Computed values

| formula | space group | system | method | result | experimental value |
|---|---|---|---|---|---|
| Se2S14I2 | #2 | element: I | r²SCAN+D4 | I EFG Vzz 119.14 10²¹ V/m²; iodine quadrupole asymmetry parameter 0.04; ¹²⁷I nuclear quadrupole coupling constant 1982.0 MHz; highest ¹²⁷I nuclear quadrupole resonance (NQR) frequency 594.4 MHz | - |
| HfMoO7Te | #2 | - | r²SCAN+D4 | crystal density 5.25 g cm⁻³; decomposition energy ΔEd (compound minus competing phases) 24 meV per atom | - |
| RhNiO3 | #148 | - | r2SCAN | enthalpy of formation -1.01 eV per atom | - |
| UOTe | #129 | - | PBE | volume per atom 22.3 Å³ per atom | volume 20.12 Å³/atom (diffraction) |
| HgTi4TaF4 | R3m | compare: mixture | PBE against the same mixture | PBE decomposition energy Ed (compound minus competing-phase mixture) 49 meV per atom | - |
| NiCl2 | Fd-3m | - | r²SCAN+U | K0 37 GPa | NiCl2 (R-3m): bulk modulus 25.3 GPa |
| AlYTe3 | #119 | - | HSE06 | computed Eg 0.29 eV | - |
| AlHfPt2 | #194 | - | r2SCAN | crystal density 14.06 g cm⁻³; cohesive energy of the solid 6.26 eV per atom; density of states at the Fermi level 0.17 per eV per atom | - |
| CsNaV2O6 | I4/mmm | - | r2SCAN | K0 27 GPa | - |
| NiLa2CaO6 | #14 | - | PBE | enthalpy of formation -2.52 eV per atom | - |
| VHfP | #62 | - | r2SCAN | shear modulus G 122 GPa; Young's modulus E 303 GPa | - |
| orthorhombic MnYO3 | #62 | - | r2SCAN | crystal density 5.64 g cm⁻³; decomposition energy ΔEd (compound minus competing phases) -39 meV per atom; cohesive energy of the solid 6.20 eV per atom | MnYO3 (hexagonal, P63cm): density 5.14 g/cm³ (single crystal) |
| MnCaC | #131 | - | PBE | site magnetic moment (max.) 2.55 Bohr magnetons; saturation magnetisation μ_0M_s 0.00 T; Fermi-level spin polarization magnitude 0.0 %; energetic preference for ferromagnetism over the lowest-lying alternative ordering -85 meV per magnetic atom | - |
| ZrCs2F6 | #164 | - | PBE | volume per atom 21.1 Å³ per atom | volume 19.81 Å³/atom (diffraction) |
| In3NiCa | #51 | - | r2SCAN | enthalpy of formation -0.41 eV per atom | - |
| K3Mn2OsH9 | R-3m | - | r2SCAN | r²SCAN-calculated μ_0M_s 0.00 T | - |
| NaOsO3 | P21/m | - | r2SCAN | magnetic moment 0.00 μB per atom | - |
| BaLiAs | #194 | - | PBE | crystal density 4.41 g cm⁻³; cohesive energy of the solid 3.16 eV per atom | - |
| Os3Ta | #221 | - | r2SCAN | enthalpy of formation -0.15 eV per atom | - |
| Mo2WB3 | #63 | - | PBE | K0 320 GPa | - |
| Bi2GdO4Cl | #123 | - | PBE | shear modulus G 29 GPa; Young's modulus E 76 GPa | - |
| ZrAg2Cs2Te4 | #21 | - | r2SCAN | K0 20 GPa | - |
| Ti2AlRbO6 | #71 | - | r²SCAN+rVV10 | volume per atom 13.3 Å³ per atom | - |
| Ga2Zn4PdLa | #123 | - | r2SCAN | crystal density 7.21 g cm⁻³; cohesive energy of the solid 2.89 eV per atom; density of states at the Fermi level 0.40 per eV per atom | - |
| Fe3Ca2O8 | #12 | - | r2SCAN | computed Eg^dir 0.55 eV | - |
| YLaSi2 | #109 | - | r2SCAN | volume per atom 24.1 Å³ per atom | - |
| Co3Sc2F15 | C2/m | - | PBEsol | magnetic moment 0.11 μB per atom | - |
| RuAgRb2Br6 | #164 | - | r2SCAN | enthalpy of formation -1.07 eV per atom | - |
| Cs7Mn2Br11 | C2/m | - | r²SCAN+rVV10 | crystal density 4.40 g cm⁻³; decomposition energy ΔEd (compound minus competing phases) 62 meV per atom; cohesive energy of the solid 3.21 eV per atom | - |
| EuO3H3 | #11 | - | r²SCAN+rVV10 | crystal density 5.23 g cm⁻³; cohesive energy of the solid 4.43 eV per atom | EuO3H3 (P63/m): density 5.37 g/cm³ |
| SrI2 | #84 | - | r²SCAN+rVV10 | volume per atom 66.7 Å³ per atom | SrI2 (Pbca): volume 41.18 Å³/atom (diffraction) |
| Re2NiOs2 | I4/mmm | - | a learned potential, on a structure that the potential relaxed and DFT didn't | V_MLIP (MLIP-relaxed geometry, not DFT-relaxed) 13.61 Å³ per atom; MLIP formation energy (MLIP-relaxed structure, no DFT relaxation) 0.134 eV per atom; energy relative to competing phases from a machine-learning potential, on a geometry optimized with the potential but not with DFT 213 meV per atom | - |